Simulation summary

Compound	Space group	Case	Theory	Result	observed
C8H6Se2	P21/c	-	PBEsol+D3(BJ)	theoretical E_g^dir 2.359 eV	-
InWN3	Pmc21	in the YWN3 lattice	HSE06	theoretical E_g^dir 1.692 eV; median ħω of optical transitions 4.714 eV	-
MgCu2SiSSe3	Cm	(001) in-plane biaxial strain of +1.6%, no out-of-plane cell relaxation	DD-r2SCANH	theoretical E_g^dir 2.326 eV	-
4H-GeC	-	-4.5% strain along the [0001] axis, no transverse cell relaxation	GW (G0W0@PBEsol)	theoretical E_g^dir 3.643 eV	-
PtSnSe3	C2/m	-	HSE06	theoretical E_g^dir 1.602 eV	-
sulvanite Cu3VS4	P-43m	-	GW (G0W0@HSE06)	theoretical E_g^dir 2.598 eV	-
C9H5N	P-1	biaxially strained by -0.75% in the (001) plane	LC-ωPBE	theoretical E_g^dir 9.134 eV	-
Zn5HgSe3Te3	P3m1	-	HSE06	theoretical E_g^dir 1.216 eV; median ħω of optical transitions 5.441 eV	-
AgBiOSe	P4/nmm	-	MGGAC	theoretical E_g^dir 1.267 eV	-
ScAg3As2O8	C2/m	(100) in-plane biaxial strain of +2.4%, no out-of-plane cell relaxation	HSE06	theoretical E_g^dir 2.921 eV; energy relative to the unstrained structure 7.662 meV/atom; average in-plane normal stress (+ tensile, − compressive) 3.899 GPa	-
KTlCl4	I41/a	(100) in-plane biaxial strain of +4.5%, no out-of-plane cell relaxation	HSE06	theoretical E_g^dir 3.892 eV; energy relative to the unstrained structure 6.774 meV/atom; average in-plane normal stress (+ tensile, − compressive) 0.733 GPa	-
C6H12N2O4	P-1	at 4 GPa	HSE06+D3	theoretical E_g^dir 4.793 eV	-
Rb2NaLaF6	I4/m	-	HSE06	theoretical E_g^dir 8.632 eV	-
CaSc2SiO6	Cc	-	HSE06	theoretical E_g^dir 6.233 eV	-
2H-SiC	P63mc	wurtzite input cell	GW (G0W0@r2SCAN)	theoretical E_g^dir 5.226 eV	SiC (3C, F-43m): smallest direct gap = 6.0 eV (298 K)
RbGaTe2	Ama2	-	WC	theoretical E_g^dir 1.410 eV	-
MgZn3Cd6S2Te8	P1	-	PBE0	theoretical E_g^dir 2.175 eV	-
rock-salt CaO	-	+2.4% strain applied along the [110] axis	HSE06	theoretical E_g^dir 5.650 eV; energy relative to the unstrained structure 4.663 meV/atom; applied uniaxial stress (σ > 0 for tension) 4.454 GPa	unstrained CaO (NaCl structure, Fm-3m): smallest direct gap = 6.88 eV (2 K, at X)
NbSeSH	R3m	-4.5% strain along the [11-20] axis, no transverse cell relaxation	r2SCAN+D3(BJ)	theoretical E_g^dir 2.412 eV	-
HgZn4Te5	R3m	+2% strain applied along the [0001] axis	r2SCAN	theoretical E_g^dir 0.744 eV	-
1T-ZrSe2	-	at 0.5 GPa	HSE06+D3(BJ)	theoretical E_g^dir 1.526 eV; G_VRH 34.36 GPa; E_VRH 82.82 GPa; second-order elastic constant C11 130.8 GPa; second-order elastic constant C12 26.01 GPa; second-order elastic constant C13 14.85 GPa	ZrSe2 (P-3m1) at ambient pressure: smallest direct gap = 1.61 eV
HfSi2O6	C222	at 5 GPa	HSE06@PBE	theoretical E_g^dir 7.039 eV	-
NaCuIn2Se2Te2	C2	-	HSE06	theoretical E_g^dir 1.214 eV	-
chalcopyrite MgSiAs2	-	-	HSE06	theoretical E_g^dir 1.839 eV; median ħω of optical transitions 5.078 eV	band gap = 1.83 eV